Computed values

compound  space group  functional  vt (polycrystal) [km s⁻¹]  θD from the mean sound velocity [K]  measured
alpha-tungsten trioxide  No. 129  GGA-PBEsol  3.750  516.5  WO3 (phase not stated): Debye temperature 380 K (1 to 55 K, calorimetric, heat capacity)
zinc-blende indium nitride  -  GGA-PBE  2.805  369.9  InN (P63mc): Debye temperature 660 K (calorimetric, fit over narrow temperature range, heat capacity Debye fit)
Al3As2Sb  No. 119  AM05  3.015  341.2  -
C40 TaSi2  P6222  r2SCAN+rVV10  4.170  562.9  Debye temperature 552 K (from elastic constants by resonant ultrasound spectroscopy)
rock-salt aluminum arsenide  -  GGA-PBE  2.705  340.1  AlAs (sphalerite, F-43m): Debye temperature 400 K
wurtzite indium phosphide  -  Vashishta (force field)  2.609  293.3  InP (F-43m): Debye temperature 425 K; InP (zincblende, F-43m): transverse speed of sound 3.103 km/s (300 K, one of two shear modes)
Mg2SnSe3  No. 71  GGA-PBEsol  2.584  302.7  -
In2AlP3  No. 156  GGA-PBEsol  2.957  342.0  -
CuGaTe2  I41/amd  GGA-PBEsol  2.111  251.0  CuGaTe2 (I-42d): transverse speed of sound 2.115 km/s (polycrystal, ultrasonic pulse-echo); CuGaTe2 (chalcopyrite, I-42d): Debye temperature 183 K
ordered Ta0.5Nb0.5Sb  No. 9  PET-OMat-S+D3(BJ) (machine-learned potential)  2.517  304.4  -
Al3AsSb2  No. 156  GGA-PBEsol  2.766  305.1  -
ordered AlAs0.5Sb0.5  No. 115  GGA-PBE  2.986  329.4  -